As measured, InGaS3 (P61) has a band gap of 2.73 eV (imaging spectroscopic ellipsometry).
Q: What does HSE06 give for InGaS3 [R3m]?
A: The calculated bandgap is 1.94 eV.

Task: estimate the G0W0 with spin-orbit coupling result for ScInSi2Se6 [#146].
Answer: calculated bandgap 2.46 eV

Q: What does HSE06 give for Ca3Sc2Ti3O12 [R3]?
A: The calculated bandgap is 4.48 eV.

Experiment gives SnSe2 (P-3m1) a band gap of 0.97 eV (trigonal, indirect).
Q: What does DD-r2SCANH with spin-orbit coupling give for 1T-tin diselenide [#164]?
A: The calculated bandgap is 1.36 eV.

Task: estimate the QSGW result for bismuth scandate [#161].
Answer: calculated bandgap 5.47 eV

In the lab, SbSBr (Pnma) shows a band gap of 2.22 eV (SbSI type).
Task: estimate the DD-r2SCANH with spin-orbit coupling result for antimony sulfobromide [#62].
Answer: calculated bandgap 2.55 eV

Experimentally, V2O5 (Pmmn) has an optical gap of 2.2 eV (orthorhombic, single crystal, optical absorption edge).
Q: What does HSE06 give for α-vanadium(V) oxide [#59]?
A: The calculated bandgap is 3.42 eV.

Q: What does HSE06 with spin-orbit coupling give for MgBe2As2 [P-3m1]?
A: The calculated bandgap is 0.84 eV.

Task: estimate the r2SCAN result for MgZrN2 [#141].
Answer: calculated bandgap 1.01 eV

Q: What does DD-r2SCANH with spin-orbit coupling give for LiLuMgN2 [#156]?
A: The calculated bandgap is 3.75 eV.

Q: What does r2SCAN give for SrCaSi [Pnma]?
A: The calculated bandgap is 0.69 eV.

Task: estimate the HSE06 result for RbSnVO4 [#143].
Answer: calculated bandgap 4.11 eV